formula & space group & case & method & remark & result & measured \\
\hline
Pd20ZnCd3 & I4/mmm & - & PBEsol & - & DOS near EF (about ±0.4 eV) 1.215 states/eV per atom; E_mix (ref. Pd5Zn and Pd5Cd, both P4/mmm) 9.806 meV atom⁻¹ & - \\
γ-titanium aluminide & - & As replacing Al, dopant: As, 4.17% & OFR2 & - & DOS near EF (about ±0.4 eV) 0.820 states/eV per atom & - \\
RaPo3 & P4/mbm & Sb substituting for Po (6-fold site), 1 in 24 & HSE06 & doubtful: it includes the strain energy of another functional's geometry & substitution energy E_sub 1.18 eV & - \\
trigonal RbTlS & P3m1, trigonal & (11-20)-oriented surface, slab thickness = 8.6 Å & r2SCAN & - & surface energy σ 0.22 J m-2 & - \\
rhombohedral Ti2RhNiSb2 & R3m, rhombohedral & (11-20)-oriented surface, slab thickness = 6.3 Å & PET-OMat-S (machine-learned potential) & - & surface energy σ 1.34 J m-2 & - \\
monoclinic Pd4Ag2Cu3 & C2/m, monoclinic & neutral Ag monovacancy, simulation box of 36 atoms & r2SCAN & - & mean outward NN displacement Δr around the defect -0.064 angstrom; maximum host-atom displacement 0.112 angstrom & - \\
rhombohedral Mg2ScSbO6 & R3, rhombohedral & neutral Mg monovacancy (site 2 of 2), pure-element reservoirs, 40-atom supercell & HSE06 & doubtful: it includes the strain energy of another functional's geometry & ΔEf 10.16 eV & - \\
orthorhombic Ba3Ge4 & Immm, orthorhombic & (100)-oriented surface, slab thickness = 10.6 Å & PBEsol+D3(BJ) & doubtful: it includes the strain energy of another functional's geometry & surface energy σ 0.78 J m-2 & - \\
TaS2 & R-3m & Mn substituting for Ta, 1 in 8 & TM & - & DOS near EF (about ±0.4 eV) 0.457 states/eV per atom; spin polarization near the Fermi level 7.61 %; max. atomic spin moment ms 3.593 μB & - \\
Cu2HgSiS4 & Pmn21 & Ti substituting for Hg, 1 in 4 & r2SCAN & - & theoretical largest spacing between adjacent energy levels near the Fermi level 0.429 eV; theoretical E_gap (HOMO-LUMO) 0.053 eV & - \\
Rb2NaHgF6 & I4/m & (100) surface, 6.1 Å film & vdW-DF3-opt2 & doubtful: it includes the strain energy of another functional's geometry & surface energy σ 0.41 J m-2 & - \\
MgAgSb & I-4c2 & Bi substituting for Sb, 1 in 8 & mBEEF & doubtful: it includes the strain energy of another functional's geometry & substitution energy E_sub 0.35 eV & - \\
γ-silicon nitride & Fd-3m, cubic & Rh replacing Si (4-fold site), dopant: Rh, 4.17% & AM05 & - & net spin magnetic moment per cell 1 μB; max. atomic spin moment ms 0.391 μB & - \\
trigonal Ni2SeS3 & P-3m1, trigonal & freestanding sheet, 1 monolayer & r2SCAN+D3(BJ) & - & energy of cleavage 0.49 J m-2 & - \\
rhombohedral V4Mo3 & R-3m, rhombohedral & (0001)-oriented surface, slab thickness = 6.2 Å & HSE06 & - & theoretical band gap 0.00 eV & - \\
tetragonal Ba4In2O & I41/amd, tetragonal & - & HSE06 & - & DOS near EF (about ±0.4 eV) 0.176 states/eV per atom & - \\
YScPd2 & Fm-3m & neutral Y-on-Sc antisite, 32-atom cell & r2SCAN+SOC & - & DOS near EF (about ±0.4 eV) 0.621 states/eV per atom & - \\
MgTi3O6 & - & (11-20) thin film, ≈8-Å-thick layer with the outermost O substituted by Se, indices in the ordered crystal's lattice basis & HSE06 & - & CBM depth below vacuum 4.68 eV & - \\
rhombohedral Ti3W4 & R-3m, rhombohedral & (0001)-oriented surface, slab thickness = 12.7 Å & HSE06 & - & theoretical band gap 0.00 eV & - \\
monoclinic BaSiS3 & C2/m, monoclinic & - & MACE-MPA-0 (machine-learned potential) & - & volume per atom 26.8 Å³/atom & - \\
rhombohedral ZrNb3C3 & R3m, rhombohedral & (11-20)-oriented surface, slab thickness = 6.3 Å & PBEsol & - & surface energy σ 3.15 J m-2 & - \\
M-type GdTaO4 & C2/c & - & PBEsol & - & lattice parameter along the a axis 6.993 angstrom; unit-cell parameter b 11.01 angstrom; cell parameter along the c axis 5.063 angstrom & b = 11.07 Å (on the paper's own axes) \\
monoclinic Zr5NO2 & C2/c, monoclinic & - & HSE06 & - & DOS near EF (about ±0.4 eV) 0.331 states/eV per atom & - \\
LiNbO3-type zinc metatitanate & R3c, rhombohedral & Sc replacing Zn, 1 out of 8 & PBEsol & - & theoretical largest spacing between adjacent energy levels near the Fermi level 2.895 eV; theoretical E_gap (HOMO-LUMO) 0.000 eV & undoped ZnTiO3 (R-3): band gap = 3.06 eV \\